DFT results

PBE0 predicts that Hf3ZrO8 (space group Amm2) has a theoretical minimum vertical band gap of 6.959 eV.

PBE+U gives rhombohedral BaFe2HfO6 (space group R-3c, no. 167) a V/N of 15.6 A^3/atom.

PBE predicts that Pt2Ru3 (space group I4/mmm) (on the lattice of Pt2Ni3) has a mean nearest-neighbour distance of 2.580 Å and a mean distance d_avg of the 12 nearest atoms from the Ru site of 2.617 Å.

GW (G₀W₀@PBE) predicts that Ga3AlN4 (space group P3m1) (-2.25% uniaxial strain along [0001], other dimensions held) has a theoretical minimum vertical band gap of 3.525 eV. As measured, Ga3AlN4 (alloy, P63mc) has a band gap of 3.95 eV (film, 106 nm, 300 K, spectroscopic ellipsometry).

rev-vdW-DF2 predicts that a sheet of SnGeSeTe (remark: doubtful) has a valence band maximum below the vacuum level of 4.88 eV.

B3LYP predicts that ScCu2AlO4 (space group P2/m) has a theoretical bandgap energy of 3.91 eV.

PET-OMAD-S+D3(BJ) (machine-learned potential) gives orthorhombic HfO8Zr3 (space group Amm2, no. 38) (+1.5% biaxial strain in the (001) plane) a V/N of 11.1 A^3/atom.

PET-MAD-S 1.6 (machine-learned potential) gives tetragonal Ge2SiSn (space group I-42d, no. 122) (-3% biaxial strain in the (001) plane) a lowest zone-centre optic mode frequency (negative when imaginary) of 69.57 cm⁻¹.

PBE+D3(BJ) gives LaBiN2Br2 (space group Pmm2) (remark: doubtful) a density of states within about 0.2 eV of the Fermi energy of 0.420 states/eV per atom.

PBEsol predicts that tetragonal MoN2Ti (space group P4/mmm, no. 123) (at 2.5 GPa) has a density of states within about 0.2 eV of the Fermi energy of 0.565 states/eV per atom.

PBE+D3 gives PbCl2-type barium diiodide a theoretical bandgap energy of 3.54 eV.

LDA predicts that Li2NbOsO6 (space group R3) (-1.2% biaxial strain in the (0001) plane) has a V/N of 9.9 A^3/atom.

PBEsol gives trigonal CdFMgN (space group P3m1, no. 156) (-1.5% biaxial strain in the (0001) plane) a strain component in the direction normal to (0001) of 1.491 %.

PET-OMAD-S (machine-learned potential) gives Hg5S4Se (space group R3m) a GH of 13.68 GPa, an E_VRH of 37.93 GPa, an elastic tensor component C11 of 79.87 GPa, an elastic tensor component C12 of 46.03 GPa, an elastic tensor component C13 of 40.43 GPa and an elastic tensor component C33 of 86.30 GPa.

revPBE predicts that rhombohedral Cd4HgTe5 (space group R3m, no. 160) (remark: doubtful: the gap is so narrow that the bands may be inverted) has a conduction-band effective mass of 0.03 m_0.

PBEsol predicts that orthorhombic Bi2WO6 (bismuth tungsten oxide) (space group Cmce, no. 64) (-1% uniaxial strain along [001]) has a V/N of 13.4 A^3/atom. Experimentally, unstrained Bi2WO6 (Pca21) has a volume of 13.55 Å³/atom (diffraction).